Simulation summary

| formula | symmetry | case | measured | theory | remark | result |
|---|---|---|---|---|---|---|
| Hg2Zn3Sn5P10 | Fdd2 | - | - | DD-r2SCANH with spin-orbit coupling | - | computed band gap 1.18 eV |
| (111)-oriented inverse spinel manganese gallate surface | P4_122, #91 | - | - | r2SCAN+U | - | E_surf 1.41 J/m² |
| tetragonal Nb3Au2 | I4/mmm, #139 | - | - | optB86b-vdW | - | calculated density 12.71 g cm⁻³; energy relative to competing phases -30 meV/atom; N(EF) 0.71 per eV per atom |
| triclinic Sr4Mg2WTeO12 | P-1, #2 | - | - | a hybrid's calculation of manganese's light (HSE06 ΔSCF on r2SCAN+U's structure, scaled to measurement) | relaxed in a mixed state, so perhaps too high | luminescence energy of divalent manganese 1.51 eV |
| cubic BaVF7 | Pa-3, #205 | - | - | DFT (r2SCAN) | - | net magnetic moment μ 0.00 Bohr magnetons per atom |
| monoclinic Sc8InSe6S6 | C2/m, #12 | - | - | DFT (r2SCAN) | - | calculated density 3.77 g cm⁻³; energy relative to competing phases 41 meV/atom; energy of cohesion 5.16 eV/atom; N(EF) 0.23 per eV per atom |
| Co2Pt5Cu2 | P-3m1 | - | - | DFT (r2SCAN) | the magnetic order is undecided | largest local moment 2.11 Bohr magnetons; spontaneous magnetization 0.00 T; spin polarization ratio at the Fermi energy (absolute value) 0.00 %; ferromagnetic stabilization energy relative to the lowest competing magnetic order 0.0 meV per magnetic atom |
| (112)-oriented tetragonal Ti4WGe3 surface | I4/mcm, #140 | - | - | DFT (r2SCAN) | - | electron work function 3.89 eV |
| cubic TiIrBe2 | Fm-3m, #225 | - | - | DFT (r2SCAN) | - | volume per atom 11.3 A^3/atom |
| (010)-oriented orthorhombic Sc3Zr2Ni5Sn5 surface | Imm2, #44 | spin-unpolarized | - | DFT (r2SCAN) | - | electron work function 3.86 eV |
| tetragonal Ni2Pd2Pt5 | I4/mmm, #139 | interstitial hydrogen atom | - | DFT (r2SCAN) | - | interstitial hydrogen binding energy 0.05 eV; relaxation volume of one H interstitial 3.5 Å3; ΔM_tot of the cell on adding one H atom -1.13 Bohr magnetons; net magnetic moment reduction caused by one added H atom 1.13 Bohr magnetons |
| Fe5Pt4Ge | P4/m | - | - | DFT (r2SCAN) | - | volume per atom 13.8 A^3/atom |
| YAl2C2 | P63/mmc | - | - | DFT (r2SCAN) | - | calculated density 4.01 g cm⁻³; energy relative to competing phases 65 meV/atom; energy of cohesion 5.70 eV/atom |
| monoclinic ordered MoTe1.5Se0.5 | P2_1/m, #11 | - | - | the study of doping limits (r2SCAN+rVV10, against HSE06's band edges) | - | p-type doping limit above the VBM -1.12 eV; EC − EF at the n-type doping limit -0.92 eV |
| (001)-oriented tetragonal LaCoBe surface | P4/nmm, #129 | spin-unpolarized | - | DFT (r2SCAN) | - | E_surf 0.37 J/m² |
| MgS | F-43m | - | MgS (Fm-3m): formation enthalpy -346 kJ/mol, or -1.793 eV/atom (298.15 K) | DFT (r2SCAN) | - | formation energy -1.65 eV/atom |